Relaxed structures from a DFT study of interstitial Au in LiNbO3 (R3c)

They can include metastable forms and reference structures, such as a clean host or a free molecule. Learned potentials proposed many of the starting structures, and made any amorphous part.

A periodic cell (AuLi16Nb16O48, charge +4, atomic moments summing to 0.9 μB), relaxed in r2SCAN with forces of up to 0.28 eV/Å left:
81
Lattice="-5.1376 -8.8986 0 -10.2753 0 0 -5.1376 -2.9662 -9.2559" pbc="T T T"
Li -10.289 -2.991 -9.155
Li -5.139 -3.005 -8.834
Nb -10.304 -5.976 -8.562
Nb -18.011 -10.419 -8.538
Nb -12.822 -10.431 -8.533
Nb -15.417 -5.947 -8.445
O -14.502 -10.639 -7.687
O -17.312 -8.872 -7.715
O -12.156 -8.877 -7.679
O -14.45 -7.352 -7.687
O -9.315 -7.361 -7.685
O -11.99 -6.165 -7.707
O -6.852 -6.141 -7.712
O -9.612 -4.454 -7.678
O -11.861 -2.884 -7.704
O -9.391 -10.627 -7.608
O -14.713 -4.44 -7.596
O -6.697 -2.88 -7.634
Li -15.427 -8.994 -7.139
Li -10.301 -8.968 -7.028
Li -12.808 -4.477 -6.968
Li -7.72 -4.463 -6.963
Nb -12.821 -7.472 -6.278
Nb -7.811 -7.434 -6.324
Nb -10.28 -3.038 -6.257
Nb -5.122 -2.984 -6.155
O -16.13 -10.364 -5.422
O -13.828 -8.84 -5.384
O -8.712 -8.828 -5.355
O -16.332 -7.571 -5.429
O -11.17 -7.629 -5.356
O -13.537 -5.942 -5.358
O -8.393 -5.928 -5.383
O -11.3 -4.382 -5.386
O -6.134 -4.388 -5.35
O -11.008 -10.355 -5.312
O -13.752 -3.171 -5.275
O -8.626 -3.211 -5.349
Li -10.265 -5.92 -4.669
Li -7.766 -1.55 -4.695
Li -5.154 -5.943 -4.621
Li -12.805 -1.565 -4.627
Nb -15.513 -8.828 -4.213
Nb -10.257 -8.94 -4.022
Nb -12.86 -4.603 -3.979
Nb -7.636 -4.491 -3.966
O -11.972 -9.08 -3.052
O -11.841 -5.873 -3.05
O -6.704 -5.863 -3.051
O -9.372 -4.767 -3.114
O -12.101 -2.959 -3.076
O -4.149 -1.406 -3.058
O -6.761 -9.159 -3.044
O -14.791 -7.491 -3.03
O -9.568 -7.423 -3.044
O -4.233 -4.72 -3.043
O -7.073 -2.94 -3.028
O -9.371 -1.39 -3.044
Li -7.648 -7.456 -2.369
Li -12.911 -7.389 -2.35
Li -5.129 -3.072 -2.341
Au -10.278 -2.986 -2.176
Li -15.442 -8.898 -1.662
Nb -10.227 -6.146 -1.659
Nb -7.587 -1.382 -1.698
Nb -5.155 -5.965 -1.605
Nb -2.717 -1.46 -1.631
O -10.954 -4.38 -0.865
O -8.768 -2.877 -0.836
O -3.586 -2.888 -0.759
O -13.649 -8.914 -0.734
O -8.444 -8.864 -0.727
O -11.287 -7.364 -0.73
O -6.103 -7.417 -0.748
O -13.751 -6.187 -0.746
O -8.602 -6.162 -0.721
O -5.838 -4.431 -0.743
O -6.044 -1.68 -0.711
O -11.198 -1.557 -0.679
Li -12.863 -4.499 -0.119
Li -7.724 -4.499 -0.071

A periodic cell (AuLi16Nb16O48, charge +5), relaxed in r2SCAN with forces of up to 0.23 eV/Å left:
81
Lattice="-5.1376 -8.8986 0 -10.2753 0 0 -5.1376 -2.9662 -9.2559" pbc="T T T"
Li -10.27 -3.003 -9.141
Li -5.09 -2.994 -8.833
Nb -10.319 -5.982 -8.556
Nb -18 -10.403 -8.53
Nb -12.807 -10.445 -8.536
Nb -15.416 -5.965 -8.394
O -14.488 -10.655 -7.702
O -17.32 -8.851 -7.706
O -12.154 -8.882 -7.678
O -14.469 -7.381 -7.653
O -9.313 -7.351 -7.67
O -12.006 -6.174 -7.714
O -6.859 -6.103 -7.686
O -9.621 -4.454 -7.684
O -11.857 -2.876 -7.706
O -9.381 -10.62 -7.593
O -14.712 -4.439 -7.595
O -6.671 -2.894 -7.643
Li -15.445 -9.038 -7.142
Li -10.293 -8.958 -7.075
Li -12.795 -4.478 -6.985
Li -7.735 -4.425 -6.978
Nb -12.839 -7.5 -6.285
Nb -7.821 -7.407 -6.308
Nb -10.279 -3.047 -6.265
Nb -5.112 -2.965 -6.152
O -16.116 -10.349 -5.45
O -13.815 -8.849 -5.358
O -16.338 -7.556 -5.418
O -11.167 -7.624 -5.357
O -13.532 -5.954 -5.354
O -11.31 -4.377 -5.393
O -8.62 -3.219 -5.367
O -11.01 -10.348 -5.304
O -8.707 -8.819 -5.347
O -8.423 -5.926 -5.323
O -6.131 -4.372 -5.322
O -13.751 -3.165 -5.26
Li -10.299 -5.905 -4.676
Li -7.777 -1.569 -4.699
Li -12.796 -1.548 -4.692
Li -5.143 -5.949 -4.609
Nb -15.536 -8.832 -4.22
Nb -10.276 -8.896 -4.059
Nb -12.867 -4.623 -3.994
Nb -7.615 -4.47 -3.981
O -6.775 -9.17 -3.069
O -9.56 -7.38 -3.066
O -11.823 -5.863 -3.051
O -12.067 -2.978 -3.054
O -4.18 -1.41 -3.07
O -11.966 -9.059 -3.04
O -14.805 -7.499 -3.029
O -6.743 -5.842 -3.026
O -4.236 -4.736 -3.049
O -9.437 -4.575 -3.043
O -7.079 -2.926 -3.029
O -9.379 -1.426 -3.022
Li -7.634 -7.464 -2.364
Li -12.925 -7.372 -2.357
Li -5.173 -3.106 -2.344
Au -10.282 -2.992 -2.112
Li -15.442 -8.892 -1.672
Nb -10.222 -6.163 -1.655
Nb -2.79 -1.492 -1.705
Nb -7.575 -1.355 -1.697
Nb -5.146 -5.975 -1.601
O -10.948 -4.383 -0.828
O -8.766 -2.893 -0.816
O -3.587 -2.901 -0.757
O -11.119 -1.683 -0.836
O -13.648 -8.912 -0.723
O -8.386 -8.897 -0.724
O -11.271 -7.358 -0.716
O -6.085 -7.435 -0.748
O -13.743 -6.19 -0.747
O -8.59 -6.178 -0.731
O -5.829 -4.436 -0.743
O -6.044 -1.685 -0.711
Li -12.882 -4.501 -0.11
Li -7.705 -4.517 -0.098

A periodic cell (AuLi16Nb16O48, charge +1), relaxed in r2SCAN with forces of up to 0.22 eV/Å left:
81
Lattice="-5.1376 -8.8986 0 -10.2753 0 0 -5.1376 -2.9662 -9.2559" pbc="T T T"
Li -7.747 -7.476 -9.192
Li -12.833 -7.428 -9.215
Li -10.236 -3.084 -9.213
Li -15.401 -3.001 -9.212
Nb -15.437 -5.889 -8.765
Nb -12.765 -10.445 -8.557
Nb -17.983 -10.52 -8.55
Nb -10.275 -5.983 -8.49
O -14.418 -10.917 -7.678
Au -15.383 -9.023 -7.706
O -17.535 -8.875 -7.652
O -9.381 -10.679 -7.647
O -12.17 -8.892 -7.621
O -9.292 -7.334 -7.601
O -14.342 -7.12 -7.642
O -6.722 -6.208 -7.626
O -11.938 -6.15 -7.604
O -14.774 -4.486 -7.631
O -9.571 -4.499 -7.593
O -11.839 -2.932 -7.619
O -6.689 -2.909 -7.629
Li -10.241 -8.959 -6.926
Li -12.849 -4.517 -6.919
Li -7.701 -4.507 -6.92
Nb -12.83 -7.481 -6.187
Nb -7.716 -7.451 -6.178
Li -15.401 -5.991 -6.24
Nb -10.28 -3.061 -6.15
Nb -5.133 -3.006 -6.199
O -16.102 -10.439 -5.264
O -10.961 -10.381 -5.328
O -13.786 -8.821 -5.266
O -8.69 -8.836 -5.306
O -11.155 -7.636 -5.305
O -16.294 -7.518 -5.271
O -13.632 -5.951 -5.308
O -8.405 -5.915 -5.325
O -6.069 -4.469 -5.339
O -11.282 -4.439 -5.316
O -13.735 -3.217 -5.321
O -8.587 -3.216 -5.293
Li -10.264 -5.986 -4.576
Li -12.838 -1.552 -4.604
Li -7.703 -1.546 -4.598
Li -5.126 -6.008 -4.163
Nb -15.411 -8.951 -3.917
Nb -10.267 -8.936 -3.91
Nb -12.843 -4.521 -3.889
Nb -7.69 -4.518 -3.884
O -6.824 -9.139 -3.054
O -11.947 -9.146 -3.02
O -14.745 -7.43 -2.964
O -9.588 -7.421 -3.005
O -11.84 -5.881 -3.026
O -6.699 -5.862 -2.968
O -9.362 -4.72 -3.015
O -4.236 -4.711 -2.959
O -12.168 -2.984 -3.019
O -6.996 -2.971 -3.027
O -9.28 -1.407 -3.017
O -4.159 -1.437 -3.018
Li -10.259 -3.034 -2.45
Li -12.849 -7.465 -2.304
Li -7.687 -7.468 -2.298
Li -5.138 -3.046 -2.259
Nb -10.271 -6.015 -1.571
Nb -7.675 -1.527 -1.625
Nb -2.63 -1.528 -1.639
Nb -5.12 -5.983 -1.512
O -11.29 -7.422 -0.769
O -11.009 -4.431 -0.783
O -8.694 -2.928 -0.78
O -11.167 -1.647 -0.75
O -13.543 -8.932 -0.686
O -8.379 -8.89 -0.742
O -6.107 -7.391 -0.673
O -13.723 -6.187 -0.688
O -8.555 -6.17 -0.748
O -5.827 -4.458 -0.659
O -3.556 -2.891 -0.695
O -6.035 -1.728 -0.692

A periodic cell (AuLi16Nb16O48, charge +3), relaxed in r2SCAN with forces of up to 0.25 eV/Å left:
81
Lattice="-5.1376 -8.8986 0 -10.2753 0 0 -5.1376 -2.9662 -9.2559" pbc="T T T"
Li -10.294 -3.032 -8.812
Nb -17.972 -10.427 -8.559
Nb -12.85 -10.446 -8.57
Nb -15.442 -5.977 -8.608
Nb -10.296 -5.968 -8.533
O -14.771 -4.431 -7.77
O -9.395 -10.623 -7.739
O -17.308 -8.864 -7.692
O -12.144 -8.908 -7.674
O -14.463 -7.394 -7.725
O -6.791 -6.168 -7.666
O -12.019 -6.143 -7.726
O -6.761 -2.928 -7.704
O -14.515 -10.621 -7.598
O -9.31 -7.305 -7.614
O -9.654 -4.442 -7.552
O -11.846 -2.842 -7.615
Li -10.234 -8.965 -7.158
Li -12.892 -4.438 -7.174
Li -15.471 -8.972 -6.945
Li -7.717 -4.53 -6.937
Nb -12.953 -7.532 -6.408
Nb -7.678 -7.472 -6.272
Nb -5.161 -3.031 -6.318
Nb -10.209 -2.965 -6.171
O -13.74 -3.273 -5.532
O -10.953 -10.342 -5.418
O -13.854 -8.833 -5.38
O -8.713 -8.821 -5.373
O -11.229 -7.488 -5.43
O -13.621 -5.979 -5.421
O -6.137 -4.376 -5.387
O -16.144 -10.396 -5.306
O -16.326 -7.699 -5.326
O -8.329 -5.906 -5.34
O -8.579 -3.153 -5.267
O -11.234 -4.367 -5.232
Li -15.485 -6.04 -4.689
Li -10.175 -5.911 -4.655
Li -12.871 -1.536 -4.707
Li -7.691 -1.509 -4.63
Nb -10.406 -8.744 -4.222
Nb -12.812 -4.728 -4.176
Nb -15.406 -8.991 -3.893
Nb -7.681 -4.568 -3.935
O -4.408 -4.976 -3.207
O -11.926 -9.12 -3.067
O -9.665 -7.377 -3.064
O -12.908 -3.013 -3.06
O -9.203 -1.463 -3.073
O -6.818 -9.234 -3.023
O -14.754 -7.494 -2.982
O -11.9 -5.86 -3.025
O -6.792 -5.914 -2.991
O -9.36 -4.66 -3.042
O -6.75 -3.016 -3.027
Au -4.691 -3.021 -3.025
O -4.29 -1.09 -2.909
Li -7.748 -7.506 -2.412
Li -12.894 -7.476 -2.285
Li -10.113 -3.011 -2.25
Li -10.359 -8.878 -1.643
Nb -5.175 -6.037 -1.563
Nb -10.265 -5.948 -1.603
Nb -7.671 -1.518 -1.61
Nb -2.592 -1.47 -1.525
O -10.996 -4.404 -0.794
O -8.674 -2.906 -0.779
O -11.147 -1.735 -0.81
O -13.494 -8.903 -0.735
O -8.552 -8.861 -0.694
O -11.216 -7.384 -0.738
O -6.191 -7.424 -0.733
O -13.744 -6.178 -0.747
O -8.623 -6.145 -0.699
O -5.784 -4.497 -0.657
O -6.012 -1.568 -0.659
O -3.496 -2.809 -0.54
Li -7.686 -4.471 -0.11
Li -12.872 -4.503 -0.035
Li -10.236 -0.059 -0.044

A periodic cell (AuLi16Nb16O48, charge +2, atomic moments summing to 0.9 μB), relaxed in r2SCAN with forces of up to 0.19 eV/Å left:
81
Lattice="-5.1376 -8.8986 0 -10.2753 0 0 -5.1376 -2.9662 -9.2559" pbc="T T T"
Li -10.286 -2.987 -9.203
Li -5.162 -2.991 -8.817
Nb -18.01 -10.437 -8.558
Nb -12.844 -10.421 -8.553
Nb -10.271 -5.966 -8.573
Nb -15.422 -5.934 -8.531
O -14.519 -10.624 -7.685
O -17.31 -8.901 -7.708
O -12.155 -8.87 -7.704
O -9.311 -7.369 -7.697
O -14.431 -7.31 -7.704
O -6.837 -6.174 -7.727
O -11.959 -6.146 -7.701
O -9.594 -4.444 -7.675
O -11.863 -2.898 -7.701
O -9.392 -10.62 -7.624
O -14.738 -4.433 -7.612
O -6.727 -2.852 -7.613
Li -15.413 -8.944 -7.137
Li -10.302 -8.966 -6.981
Li -12.845 -4.479 -6.969
Li -7.695 -4.495 -6.974
Nb -7.786 -7.462 -6.32
Nb -12.811 -7.447 -6.294
Nb -10.281 -3.029 -6.252
Nb -5.148 -2.991 -6.164
O -16.143 -10.377 -5.4
O -13.84 -8.829 -5.441
O -8.712 -8.827 -5.356
O -16.32 -7.581 -5.438
O -11.177 -7.631 -5.365
O -13.542 -5.932 -5.375
O -8.382 -5.924 -5.438
O -11.282 -4.384 -5.372
O -6.13 -4.411 -5.365
O -11.014 -10.37 -5.318
O -13.753 -3.185 -5.33
O -8.631 -3.198 -5.331
Li -10.251 -5.97 -4.663
Li -7.759 -1.519 -4.658
Li -15.421 -5.952 -4.638
Li -12.852 -1.559 -4.608
Nb -15.462 -8.839 -4.19
Nb -12.872 -4.568 -3.974
Nb -7.652 -4.524 -3.968
Nb -10.265 -8.954 -3.948
O -9.295 -4.967 -3.152
O -6.678 -5.888 -3.059
O -4.254 -4.713 -3.052
O -12.278 -2.927 -3.111
O -9.277 -1.27 -3.103
O -11.973 -9.107 -3.04
O -6.733 -9.148 -3.019
O -14.771 -7.457 -3.042
O -9.598 -7.473 -2.996
O -11.855 -5.863 -3.043
O -7.072 -2.969 -3.015
O -4.162 -1.401 -3.034
Li -7.691 -7.457 -2.357
Au -10.288 -2.993 -2.389
Li -12.882 -7.427 -2.349
Li -5.115 -3.037 -2.341
Nb -7.629 -1.458 -1.657
Li -15.432 -8.918 -1.646
Nb -10.275 -6.06 -1.615
Nb -5.155 -5.956 -1.616
Nb -2.612 -1.469 -1.584
O -10.982 -4.436 -0.781
O -8.72 -2.857 -0.774
O -13.651 -8.912 -0.735
O -8.455 -8.848 -0.746
O -11.295 -7.38 -0.739
O -6.096 -7.408 -0.745
O -13.752 -6.18 -0.746
O -8.611 -6.145 -0.715
O -5.836 -4.425 -0.746
O -3.565 -2.887 -0.742
O -6.025 -1.676 -0.717
O -11.254 -1.466 -0.549
Li -12.851 -4.506 -0.075
Li -7.729 -4.473 -0.052

A periodic cell (AuLi38Nb38O114, charge +3), relaxed in r2SCAN with forces of up to 0.10 eV/Å left:
191
Lattice="7.7065 10.3818 4.6279 12.8441 -1.4831 -4.6279 -5.1376 11.8649 -4.6279" pbc="T T T"
O 8.381 8.947 -7.681
O 6.112 10.462 -7.701
O 8.592 11.701 -7.678
Li 10.273 8.877 -7.127
Li 5.091 8.846 -6.954
Li 7.775 13.346 -6.965
Nb 10.299 5.898 -6.254
Nb 7.581 10.401 -6.319
Nb 2.563 10.367 -6.232
Nb 10.284 14.836 -6.236
O 9.303 4.556 -5.362
O 11.956 5.751 -5.351
O 4.469 7.464 -5.357
O 9.565 7.469 -5.403
O 1.58 9.004 -5.361
O 6.737 9.014 -5.355
O 11.864 8.993 -5.368
O 4.254 10.187 -5.374
O 9.362 10.282 -5.418
O 1.901 11.915 -5.36
O 7.003 11.918 -5.36
O 12.159 11.901 -5.35
O 9.267 13.482 -5.359
O 9.594 16.39 -5.38
O 11.836 17.918 -5.358
O 6.821 5.736 -5.347
O -0.874 10.212 -5.322
O 4.159 13.458 -5.348
O 11.959 14.646 -5.348
O 6.811 14.661 -5.35
Li 10.346 2.971 -4.724
Li 12.845 7.397 -4.683
Li 7.701 16.328 -4.651
Li 2.579 7.405 -4.632
Li 7.692 7.367 -4.613
Li 5.123 11.841 -4.588
Li 0.009 11.858 -4.622
Li 10.275 11.951 -4.638
Li 12.854 16.311 -4.623
Nb 10.175 9.018 -4.203
Nb 10.218 -0.046 -4.004
Nb 7.685 4.352 -3.973
Nb 12.929 4.409 -3.988
Nb 0.018 8.879 -3.908
Nb 5.138 8.905 -3.935
Nb 7.718 13.349 -3.916
Nb -2.563 13.364 -3.895
Nb 2.562 13.351 -3.916
Nb 12.851 13.352 -3.933
Nb 10.279 17.761 -3.905
Nb 15.408 17.771 -3.905
O 11.285 3.976 -3.185
O 8.59 -0.194 -3.063
O 5.816 1.529 -3.054
O 3.588 3.081 -3.05
O 8.701 3.06 -3.05
O 13.925 3.064 -3.075
O 3.283 5.992 -3.057
O 8.436 6.005 -3.098
O 6.17 7.551 -3.055
O 11.181 7.568 -3.053
O -1.671 8.704 -3.058
O 13.713 8.737 -3.081
O 5.819 10.447 -3.059
O 11.167 13.123 -3.059
O 3.263 14.905 -3.079
O 1.006 16.433 -3.058
O 6.11 16.458 -3.08
O 8.568 17.611 -3.082
O 10.943 19.323 -3.051
O 10.968 1.432 -3.001
O 6.056 4.279 -3.034
O 13.479 5.984 -3.035
O 1.011 7.515 -3.046
O 3.472 8.721 -3.046
O 8.679 8.711 -2.999
O 0.696 10.427 -3.041
O 10.92 10.351 -3.02
O 16.096 10.421 -3.044
O -1.574 11.98 -3.044
O 3.565 11.99 -3.05
O 8.695 11.976 -3.048
O 13.854 11.984 -3.05
O 0.893 13.169 -3.038
O 6.025 13.174 -3.043
O 16.313 13.153 -3.044
O -1.848 14.887 -3.024
O 8.39 14.885 -3.047
O 13.531 14.874 -3.04
O 11.255 16.414 -3.032
O 16.399 16.411 -3.048
O 3.453 17.622 -3.05
O 13.718 17.596 -3.049
Li 0.019 5.89 -2.363
Li 2.573 10.389 -2.351
Li 12.821 10.444 -2.363
Li 7.674 1.459 -2.29
Li 5.16 5.93 -2.319
Li 15.426 5.894 -2.312
Li 7.689 10.408 -2.328
Li 0.011 14.842 -2.311
Li 5.136 14.848 -2.315
Li 10.286 14.817 -2.302
Li 15.43 14.816 -2.343
Li 7.725 19.274 -2.289
Au 10.266 5.972 -2.224
Nb 10.334 2.809 -1.689
Nb 12.97 7.537 -1.708
Nb 0.035 2.938 -1.629
Nb 5.132 2.954 -1.601
Nb 2.6 7.415 -1.624
Nb 17.998 7.374 -1.617
Nb 7.644 7.499 -1.563
Li 10.255 8.927 -1.649
Nb 15.406 11.82 -1.64
Nb 0.014 11.873 -1.624
Nb 5.163 11.895 -1.625
Nb 10.275 11.879 -1.611
Nb 2.563 16.303 -1.606
Nb 7.721 16.317 -1.608
Nb 12.86 16.301 -1.598
Nb 5.143 20.775 -1.51
O 9.597 4.574 -0.89
O 11.772 6.076 -0.862
O -0.625 4.513 -0.823
O 1.629 6.026 -0.755
O 14.407 10.473 -0.751
O 6.7 14.959 -0.762
O 1.883 0.067 -0.685
O 4.156 1.602 -0.716
O 1.704 2.775 -0.736
O 6.826 2.763 -0.749
O 4.477 4.509 -0.727
O 6.746 6.057 -0.741
O 4.272 7.236 -0.743
O 14.505 7.261 -0.714
O 1.889 8.942 -0.729
O 12.053 8.926 -0.74
O 17.283 8.939 -0.746
O 6.935 9.021 -0.74
O 9.321 10.438 -0.737
O 4.143 10.506 -0.733
O 19.561 10.5 -0.746
O 1.676 11.687 -0.736
O 6.827 11.703 -0.741
O 11.951 11.662 -0.743
O 17.092 11.678 -0.732
O 4.444 13.4 -0.735
O 9.593 13.394 -0.736
O 14.732 13.38 -0.727
O 1.569 14.935 -0.743
O 11.85 14.929 -0.748
O 4.243 16.128 -0.748
O 9.386 16.134 -0.736
O 1.886 17.848 -0.74
O 7.034 17.854 -0.738
O 4.147 19.388 -0.705
O 1.668 20.57 -0.727
O 9.263 7.518 -0.505
Li 2.608 4.422 0
Li 7.694 4.43 -0.036
Li 5.121 8.895 0.02
Li 15.411 8.886 0.05
Li 12.812 13.323 -0.001
Li 2.563 13.355 -0.008
Li 7.711 13.378 -0.001
Li 5.147 17.779 0
Li 10.253 8.946 0.44
Nb 2.64 10.37 0.637
Nb 5.147 5.924 0.7
Nb 7.699 10.397 0.72
Nb 12.839 10.378 0.709
Nb 5.141 14.819 0.696
Nb 10.302 14.835 0.705
Nb 10.261 5.98 0.767
O 8.622 14.635 1.548
O 3.492 5.763 1.595
O 5.827 7.488 1.576
O 10.973 7.476 1.647
O 3.547 9.009 1.571
O 13.837 9.015 1.575
O 6.031 10.215 1.59
O 11.183 10.189 1.632
O 8.418 11.933 1.558
O 6.143 13.465 1.559
O 5.826 16.369 1.571
O 8.693 9.078 1.662
Li 7.712 7.429 2.333
Li 5.164 11.867 2.286
Li 10.299 11.87 2.33
Li 7.713 10.377 4.597

A periodic cell (AuLi38Nb38O114, charge +1), relaxed in r2SCAN with forces of up to 0.15 eV/Å left:
191
Lattice="7.7065 10.3818 4.6279 12.8441 -1.4831 -4.6279 -5.1376 11.8649 -4.6279" pbc="T T T"
Li 7.706 10.383 -9.243
O 8.388 8.951 -7.671
O 6.11 10.487 -7.681
O 8.557 11.665 -7.704
Li 5.12 8.889 -6.936
Li 10.24 8.872 -6.934
Li 7.683 13.325 -6.931
Nb 10.259 5.925 -6.232
Nb 2.567 10.373 -6.162
Nb 7.694 10.378 -6.237
Nb 10.23 14.819 -6.198
O 12.142 3.008 -5.364
O 9.27 4.554 -5.367
O 6.822 5.749 -5.355
O 11.94 5.738 -5.381
O 6.71 9.009 -5.362
O -0.887 10.196 -5.356
O 9.381 10.206 -5.372
O 7.004 11.912 -5.363
O 12.139 11.918 -5.357
O 9.261 13.422 -5.358
O 4.13 13.468 -5.357
O 6.806 14.644 -5.365
O 4.457 7.477 -5.35
O 9.597 7.477 -5.349
O 1.575 9.004 -5.325
O 11.87 9.026 -5.349
O 4.253 10.216 -5.327
O 1.868 11.926 -5.335
O 11.921 14.664 -5.348
O 9.567 16.341 -5.284
O 11.944 17.939 -5.223
Li -0.011 11.866 -4.652
Li 10.247 2.949 -4.618
Li 2.573 7.408 -4.619
Li 7.707 7.41 -4.626
Li 12.817 7.385 -4.622
Li 5.128 11.871 -4.626
Li 10.259 11.857 -4.607
Li 7.689 16.303 -4.593
Li 12.857 16.298 -4.581
Nb 10.261 -0.012 -3.919
Nb 12.789 4.401 -3.944
Nb 7.71 4.453 -3.912
Nb -0.018 8.897 -3.904
Nb 5.157 8.893 -3.91
Nb 10.271 8.912 -3.925
Nb -2.61 13.347 -3.943
Nb 7.71 13.341 -3.925
Nb 2.55 13.364 -3.911
Nb 12.831 13.36 -3.914
Nb 10.277 17.792 -3.922
Nb 15.411 17.792 -3.911
O 5.831 1.536 -3.069
O 3.557 3.076 -3.052
O 6.029 4.265 -3.064
O 11.126 4.256 -3.062
O 3.233 5.993 -3.054
O 13.38 6.014 -3.082
O 3.464 8.715 -3.064
O 16.047 10.447 -3.066
O 10.957 10.461 -3.066
O -1.592 11.935 -3.064
O 3.556 11.998 -3.062
O 0.858 13.195 -3.064
O 6.01 13.175 -3.056
O 16.3 13.162 -3.05
O 1.012 16.472 -3.057
O 8.601 -0.189 -3.013
O 10.944 1.523 -3.043
O 8.688 3.072 -3.047
O 13.796 3.091 -3.015
Au 15.736 5.875 -3.041
O 8.4 5.992 -3.037
O 0.989 7.535 -3.036
O 6.15 7.525 -3.043
O 11.267 7.585 -3.02
O -1.694 8.721 -3.036
O 8.595 8.725 -3.036
O 13.829 8.718 -3.036
O 0.682 10.441 -3.046
O 5.837 10.437 -3.041
O 8.689 11.982 -3.037
O 13.814 11.989 -3.044
O 11.15 13.184 -3.047
O -1.917 14.765 -2.961
O 3.242 14.904 -3.038
O 8.375 14.878 -3.04
O 13.518 14.898 -3.045
O 6.131 16.434 -3.046
O 11.255 16.45 -3.014
O 16.402 16.427 -3.046
O 3.47 17.635 -3.036
O 8.598 17.626 -3.029
O 13.745 17.618 -3.028
O 10.928 19.338 -2.991
Li 2.579 10.376 -2.484
Li 7.704 1.471 -2.302
Li -0.006 5.932 -2.316
Li 5.133 5.919 -2.345
Li 10.285 5.937 -2.306
Li 7.713 10.386 -2.297
Li 12.831 10.38 -2.325
Li 10.265 14.84 -2.295
Li 15.405 14.835 -2.307
Li -0.013 14.872 -2.317
Li 5.13 14.852 -2.31
Li 7.712 19.286 -2.301
Li 15.438 8.899 -1.672
Nb -0.111 11.894 -1.683
Nb -0.018 2.94 -1.624
Nb 5.146 2.948 -1.621
Nb 10.26 2.958 -1.599
Nb 2.577 7.39 -1.633
Nb 7.728 7.433 -1.616
Nb 12.86 7.404 -1.597
Nb 18.005 7.388 -1.593
Nb 5.169 11.906 -1.64
Nb 10.289 11.867 -1.609
Nb 15.413 11.888 -1.617
Nb 2.563 16.333 -1.604
Nb 7.707 16.325 -1.604
Nb 12.844 16.317 -1.588
Nb 5.144 20.747 -1.607
O 1.87 0.039 -0.759
O 4.493 4.517 -0.79
O 4.31 7.248 -0.836
O 1.868 8.979 -0.795
O 12.165 8.966 -0.754
O 14.493 10.425 -0.754
O 4.147 10.51 -0.802
O 11.978 11.685 -0.752
O 1.664 11.795 -0.809
O 4.129 1.605 -0.737
O 1.661 2.783 -0.717
O 6.822 2.787 -0.742
O 9.6 4.513 -0.725
O 1.572 6.045 -0.745
O 6.735 6.05 -0.717
O 11.882 6.056 -0.715
O 9.396 7.238 -0.741
O 14.549 7.368 -0.686
O 17.219 8.939 -0.727
O 7.037 8.963 -0.731
O 9.301 10.505 -0.737
O 19.539 10.49 -0.74
O 6.816 11.692 -0.73
O 17.081 11.68 -0.736
O 4.446 13.409 -0.736
O 9.591 13.405 -0.729
O 14.714 13.397 -0.73
O 11.851 14.949 -0.722
O 1.55 14.98 -0.734
O 6.703 14.953 -0.731
O 4.237 16.141 -0.725
O 9.376 16.131 -0.73
O 1.879 17.883 -0.738
O 7.014 17.854 -0.717
O 4.143 19.394 -0.735
O 1.689 20.63 -0.725
Li 2.594 4.42 -0.056
Li 7.725 4.441 0.007
Li 10.29 8.898 0.001
Li 5.159 8.976 -0.022
Li 2.561 13.438 0.001
Li 7.708 13.354 0.005
Li 12.842 13.351 0.009
Li 5.131 17.799 0.012
Li 15.411 8.888 0.417
Nb 2.494 10.529 0.431
Nb 5.198 5.962 0.646
Nb 10.277 5.932 0.714
Nb 7.727 10.379 0.713
Nb 12.847 10.373 0.693
Nb 5.145 14.836 0.699
Nb 10.264 14.811 0.702
O 3.479 5.387 1.456
O 5.873 7.498 1.583
O 10.977 7.476 1.574
O 8.724 9.009 1.562
O 13.837 9.04 1.624
O 3.606 9.303 1.591
O 6.077 10.229 1.606
O 11.188 10.2 1.575
O 8.41 11.932 1.585
O 6.125 13.46 1.578
O 8.593 14.65 1.591
O 5.815 16.371 1.581
Li 7.736 7.428 2.327
Li 5.121 11.861 2.286
Li 10.289 11.853 2.317
